First-principles data

r2SCAN meta-GGA predicts that CoSn2 (Fm-3m) (+0.5% biaxial strain in the (001) plane) has an atomic volume of 19.4 Å³/atom. In experiments on unstrained CoSn2 (I4/mcm), the volume is 18.42 Å³/atom (diffraction).
BLYP gives tetragonal Cu2ZnBr4 (I-42m) an atomic volume of 29.0 Å³/atom.
r2SCAN meta-GGA gives tetragonal Mo2Ag2Cu (I4mm) (at 8 GPa) an atomic volume of 14.6 Å³/atom.
DFT (PBEsol) predicts that Nb5Cu (P4/mmm) has an atomic volume of 16.5 Å³/atom.
r2SCAN+SOC predicts that hexagonal Ni3Si (P63/mmc) has an atomic volume of 10.4 Å³/atom.
PET-OMAD-S (machine-learned potential) gives cubic NaAg3ZrSe4 (P-43m) (+2% biaxial strain in the (111) plane) an atomic volume of 27.1 Å³/atom.
DFT (PBEsol) gives BaScHg2Al2 (P-3m1) an atomic volume of 24.4 Å³/atom.
DFT (PBEsol) gives tetragonal ordered HgS0.5Se0.25Te0.25 (P-4m2) an atomic volume of 28.4 Å³/atom.
r2SCAN+rVV10 gives orthorhombic ordered Mg0.25Zn0.75S0.5Se0.5 (Amm2) an atomic volume of 21.7 Å³/atom.
r2SCAN+D3(BJ)-ATM+SOC gives inverse perovskite Ti3InN (-1% biaxial strain in the (001) plane) an atomic volume of 14.6 Å³/atom.
PET-OMat-S (machine-learned potential) predicts that Pd2InGaSn2 (P-4m2) has an atomic volume of 21.9 Å³/atom.
TPSS gives tetragonal CaInPd2 (P4/mmm) an atomic volume of 18.9 Å³/atom.